Simulation summary

Calculations on Na2Sb2O3Se (Imm2) with DFT-PBE yield a heat of formation of -1.08 eV/atom.
With r2SCAN+rVV10, we obtain for MoTiSe2S2 (No. 187) a DOS near EF (about ±0.2 eV) of 0.110 states/eV per atom.
With DFT-HSE06, we obtain for a sheet of Sc2Se2Te (remark: doubtful) an E_vac − E_CBM of 4.55 eV.
Calculations on ordered Hf0.25Ti0.75O2 (No. 10) with DFT-PBE yield a volume per atom of 11.2 Å3/atom.
With DFT-r2SCAN, we obtain for Al4P3N (No. 215) (remark: without LO-TO splitting) a highest-frequency Γ mode without LO–TO splitting of 525 1/cm.
Calculations on Ge3Si11 (R3m) (+1% uniaxial strain along [0001], other dimensions held) with DFT-PBEsol yield a calculated Eg (direct) of 0.993 eV.
Calculations on CrTiN2 (No. 123) with DFT-PBEsol yield a volume per atom of 8.9 Å3/atom.
With DFT-PBE, we obtain for MnCdS2 (No. 8) (-1.2% uniaxial strain along [100]) a largest on-site spin moment of 4.179 μ_B, a strain energy of 0.549 meV per atom and a uniaxial stress (tension positive) of -0.572 GPa.
Calculations on cubic gallium(III) arsenide with DFT-PBEsol yield a polycrystalline Poisson's ratio ν (Hill average) of 0.236, a Vickers hardness predicted by an empirical model of 6.413 GPa, an isotropic aggregate VP of 4.880 km s⁻¹, a vt (polycrystal) of 2.867 km s⁻¹ and a Debye temperature derived from elastic moduli of 331.5 K. Experiment gives GaAs (F-43m) a Poisson's ratio of 0.24, a microindentation hardness of 720 kgf/mm², a longitudinal speed of sound of 5.09 km/s (298 K), a transverse speed of sound of 3.35 km/s (300 K) and a Debye temperature of 340 K (zincblende).
With rev-vdW-DF2, we obtain for PbSi4C4Sn (R3m) a volume per atom of 14.2 Å3/atom.
Calculations on SnCSi14 (No. 111) with PET-OMat-S (machine-learned potential) (remark: without LO-TO splitting) yield a highest-frequency Γ mode without LO–TO splitting of 610 1/cm.
With DFT-PBEsol, we obtain for Hg3CuS4 (No. 25) (-2% biaxial strain in the (010) plane) a maximum first-shell bond length around sulfur of 2.552 Å and a lattice strain Δd/d0 of the (010) planes of 2.060 %.
Calculations on Sn5PbBa4O15 (No. 123) with WC (remark: doubtful: the gap is so narrow that the bands may be inverted) yield a harmonic average of the effective mass of holes over crystal directions of 1.714 m_0.
Calculations on Al2Ti5C3 (No. 166) (-1% uniaxial strain along [0001]) with PET-MAD-S 1.6 (machine-learned potential) yield a strain energy of 1.136 meV per atom and a uniaxial stress (tension positive) of -2.734 GPa.
Calculations on ordered Cd0.75Zn0.25S (No. 8) with MACE-MPA-0 (machine-learned potential) yield a volume per atom of 24.6 Å3/atom.
Calculations on isoferroplatinum (FePt3) with SCAN (remark: not the ground state) yield a net magnetic moment μ of 1.17 Bohr magnetons per atom. Experimentally, FePt3 (disordered fcc, Fm-3m) has a saturation moment per atom of 1 μB (disordered by cold working, low temperature).
With DFT-PBEsol, we obtain for hafnia (HfO2) (No. 137) (+2% biaxial strain in the (110) plane, other dimensions held) a min. optical phonon freq. at Γ (imag. as negative) of 30.59 1/cm.
With DFT-PBE, we obtain for SnCoNb half-Heusler (+1.5% biaxial strain in the (001) plane) a volume per atom of 18.1 Å3/atom. Measurements on unstrained SnCoNb (F-43m) find a volume of 17.57 Å³/atom (diffraction).
With DFT-PBEsol, we obtain for Co2Sr3O5Br2 (No. 139) a mass density of 5.358 g/cm³, an average nearest-neighbor distance ⟨dNN⟩ of 2.253 Å, a unit-cell parameter a of 3.824 Å and a mean distance d_avg of the 5 nearest atoms from the Co site of 1.905 Å.
With DFT-PBEsol, we obtain for ordered W0.4Mo0.6N (No. 187) (+1.6% biaxial strain in the (0001) plane, other dimensions held) (remark: doubtful) a DOS near EF (about ±0.2 eV) of 0.598 states/eV per atom and a strain energy of 12.74 meV per atom.
With DFT-r2SCAN, we obtain for a two-dimensional crystal of tantalum(IV) sulfide (TaS2) a DOS near EF (about ±0.2 eV) of 0.738 states/eV per atom and an average in-plane Young's modulus of the sheet of 112.1 N/m.
With PBE+U, we obtain for EuRh4B (P6/mmm) a volume per atom of 15.8 Å3/atom.
With DFT-PBE, we obtain for TiTaCN (P4/mmm) a B0 of 299 GPa.
With MACE-MPA-0 (machine-learned potential), we obtain for ordered Si0.5Ge0.5 (No. 156) (+3% biaxial strain in the (0001) plane, other dimensions held) a strain energy of 21.90 meV per atom and a ⟨σ∥⟩ (tension positive) of 4.963 GPa.
Calculations on Sb2CO5 (No. 44) with SevenNet-l3i5+D3(BJ) (machine-learned potential) yield a volume per atom of 12.6 Å3/atom.
With DFT-PBEsol, we obtain for ReMg4N4 (No. 215) a unit-cell parameter a of 4.818 Å, a mass density of 5.040 g/cm³, an average nearest-neighbor distance ⟨dNN⟩ of 2.065 Å, a minimum first-shell distance around Mg of 2.109 Å and a maximum first-shell bond length around magnesium of 2.409 Å.
With DFT-HSE06, we obtain for a two-dimensional crystal of yttrium oxybromide (YOBr) a calculated band-gap energy of 6.09 eV.
Calculations on SnCuNi2 (No. 38) (at 4.5 GPa) with DFT-PBE yield a DOS near EF (about ±0.2 eV) of 0.609 states/eV per atom.
Calculations on MoW2O9 (No. 65) (-1.5% biaxial strain in the (001) plane) with DFT-r2SCAN (remark: doubtful) yield an electron effective mass m* of 0.26 m_0.
Calculations on AgMo (No. 221) with PET-OMat-S (machine-learned potential) yield a volume per atom of 16.6 Å3/atom.
With DFT (LDA), we obtain for praseodymium oxychloride (PrOCl) (No. 129) (+3% biaxial strain in the (001) plane, other dimensions held) an average nearest-neighbor distance ⟨dNN⟩ of 2.572 Å, a minimum first-shell distance around O of 2.322 Å and a maximum first-shell bond length around oxygen of 2.322 Å.
With DFT (LDA), we obtain for YScIn2N4 (P1) (remark: doubtful) a harmonic average of the effective mass of holes over crystal directions of 0.630 m_0.